- MgCN2 (magnesium cyanamide) (R-3m), -0.8% uniaxial strain along [11-20]: sX-LDA calculated smallest direct gap 5.178 eV
- K2LaBiS4 (P2/m): HSE06 calculated smallest direct gap 2.927 eV
- MgCd2WO6 (R3), at 2.5 GPa: DD-RSH-CAM calculated smallest direct gap 5.141 eV
- alpha-quartz GeO2 (P3121): B1WC calculated smallest direct gap 5.340 eV; vs experiment: band gap = 6.6 eV (hexagonal, quartz type)
- AuPO4 (gold(III) phosphate) (I-4): PBEsol calculated smallest direct gap 1.995 eV
- BaSrBiTaO6 (Cm): LC-ωPBE+SOC calculated smallest direct gap 8.256 eV
- InAl3Ga2N6 (Cm), -1.5% biaxial strain in the (001) plane: HLE17 calculated smallest direct gap 3.061 eV
- Na6Al2As3P (Cm): AM05 calculated smallest direct gap 1.216 eV
- RbY2InS4 (P-6m2): DD-r2SCANH calculated smallest direct gap 3.570 eV
- Cd3Zn3SeTe5 (P3m1), at 2 GPa: r2SCAN calculated smallest direct gap 0.761 eV
- wurtzite beryllium telluride, +1.5% biaxial strain in the (11-20) plane: r2SCAN calculated smallest direct gap 3.127 eV; vs experiment: unstrained BeTe (F-43m): smallest direct gap = 4.1 eV (298 K)
- Ca6SiGeO2 (Imm2), at 2 GPa: r2SCAN calculated smallest direct gap 0.281 eV; vs experiment: Ca6SiGeO2 (alloy, Pnma) at ambient pressure: band gap = 0.84 eV (diffuse reflectance)
- Sc2InAl3N6 (P-3m1), +0.8% biaxial strain in the (0001) plane: SCAN0 calculated smallest direct gap 4.339 eV, energy relative to the unstrained cell 2.222 meV/atom, mean in-plane stress, positive in tension 4.803 GPa
- Al2SSe2 (C2/m): LDA calculated smallest direct gap 1.868 eV
- CdGaSbTe (R3m), +0.75% biaxial strain in the (0001) plane: HSE06 calculated smallest direct gap 0.535 eV, energy relative to the unstrained cell 1.017 meV/atom, mean in-plane stress, positive in tension 0.674 GPa
- Mg4GeTe3S2 (Cm): HSE12s calculated smallest direct gap 1.108 eV
- antimonselite (antimony selenide), -2% uniaxial strain along [001]: B3PW91 calculated smallest direct gap 1.901 eV; vs experiment: unstrained Sb2Se3 (Pnma): smallest direct gap = 1.22 eV
- Sb2Te3 (I41md), on the lattice of In2Te3: MS-B86bl (remark: doubtful: this method may have relaxed the cell to another structure than the given one) calculated smallest direct gap 0.592 eV
- AgAuCl4 (silver tetrachloroaurate) (C2/c), +1% biaxial strain in the (001) plane: HSE06+D3(BJ) calculated smallest direct gap 1.981 eV, energy relative to the unstrained cell 0.249 meV/atom, mean in-plane stress, positive in tension 0.165 GPa
- Rb4Br2IClF4 (Amm2): LDA calculated smallest direct gap 2.000 eV
- Sn2CN4 (Aea2), -1.2% uniaxial strain along [001]: DD-RSH-CAM calculated smallest direct gap 4.032 eV
- AlSe (aluminum monoselenide) (R3m): HSE06+D3(BJ) calculated smallest direct gap 3.115 eV
- MgZn4Se2Te3 (I-4m2), on the lattice of MgCd4Se2Te3: HISS calculated smallest direct gap 1.885 eV
- Na4BaSb2 (R-3m): GW (G0W0 from PBEsol) calculated smallest direct gap 1.440 eV